We ran DFT-PBEsol on Ag8NaK3S6 in Cm, #8 and found that its volume is 22 Å³ per atom.
We ran DFT-PBE on a neutral Sc vacancy (site 2 of 2) in Sc3AlGa2N6 in C2/m (36-atom cell, from the pure elements) and found that its formation energy is 8.1 eV.
We ran TPSS on silver on the palladium site in Pd2SrAs2 in I4/mmm, #139 (10% Ag) and found that its density of states within about 0.4 eV of the Fermi level is 0.397 states/eV per atom.
We ran DFT-PBE on a neutral native indium interstitial in InNb2C MAX phase in P6_3/mmc, #194 (32-atom cell) and found that its largest shift of a host atom is 0.920 Å.
We ran MACE-MPA-0 (machine-learned potential) on the (100) surface of BaHCl in P4/nmm (6.5 Å film) and found that its surface energy is 0.5 J/m².
We ran PBE+D3(BJ) on sulfur on the chlorine site (site 6 of 6) in Ir2Cl3Br3 in Pm, #6 (1 in 12) and found that its computed widest gap near the Fermi level is 0.587 eV and its computed gap between filled and empty levels is 0.486 eV.
When FeLiAs in P4/nmm, #129 is calculated with DFT-PBE, the lattice constant a is 3.780 Å and the lattice constant c is 6.121 Å. Measurements on it find a = 3.775, c = 6.353 Å (tetragonal, powder, diffraction).
When CrTi2N3 in Immm, #71 is calculated with DFT-PBE, the density of states within about 0.2 eV of the Fermi level is 0.375 states/eV per atom, the spin polarisation near the Fermi level is -17.24 % and the largest spin moment on one atom is 1.954 μB.
We ran DFT-HSE06 on a sheet of CrSnTe3 and found that its largest spin moment on one atom is 3.367 μB.
We ran BLYP on a CuTi(11-20) slab in P-6m2, #187 (4.1 Å film) and found that its work function is 3.0 eV.
When an InAgNi(11-20) slab in P3m1, #156 (6.6 Å film) is calculated with DFT (LDA), the work function is 4.6 eV.
When Pb2TeS in P4/mmm, #123 is calculated with DFT-r2SCAN, the volume is 31 Å³ per atom.
We ran DFT (LDA) on Ba4BiP in Cmcm and found that its density of states within about 0.4 eV of the Fermi level is 0.617 states/eV per atom.
When a sheet of GeSe is calculated with DFT-PBE, the ionization energy is 4.5 eV.
We ran DFT-PBE on a sheet of InGaTe2 (remark: doubtful: it includes the strain energy of another functional's geometry) and found that its formation energy is -0.3 eV per atom.
We ran DFT-PBE on a sheet of MoO3 and found that its computed widest gap near the Fermi level is 1.679 eV and its computed gap between filled and empty levels is 1.679 eV.
When a (0001) film of Ag (about 7 Å thick, with Au for the outermost Ag) is calculated with WC, the density of states within about 0.2 eV of the Fermi level is 0.302 states/eV per atom.
When the (001) surface of W2Mo5 in C2/m (5.2 Å film) is calculated with r²SCAN+SOC, the density of states within about 0.2 eV of the Fermi level is 1.161 states/eV per atom.
When arsenic on the silicon site in SiGe in Iba2, #45 (6.25% As) is calculated with DFT-PBE, the density of states within about 0.4 eV of the Fermi level is 0.209 states/eV per atom.
When the (001) surface of MnAs in Pnma (6.0 Å film) is calculated with rev-vdW-DF2, the work function is 5.0 eV.
We ran DFT-PBEsol on the (100) surface of KAg2AsO4 in I-42m (14.7 Å film) and found that its electron affinity is 4.8 eV.
When In2Ga3As2N3 in C2 is calculated with DFT-r2SCAN, the volume is 17 Å³ per atom.
We ran HSE06@PBE on a sheet of orthorhombic GeS (3 layers) and found that its computed band gap is 2.0 eV. In the lab, GeS (Pnma) shows a band gap of 1.6 eV (nanostructure, 60 layers, absorption edge).
We ran DFT-PBE on V substituting for Ta in Ta2NbGe6 in C222 (1 in 8) and found that its lattice constant a is 4.995 Å, its lattice constant b is 8.644 Å, its lattice constant c is 6.796 Å, its mean distance from the doped site to its 10 nearest neighbours is 2.769 Å and its change in volume per atom is -0.720 %.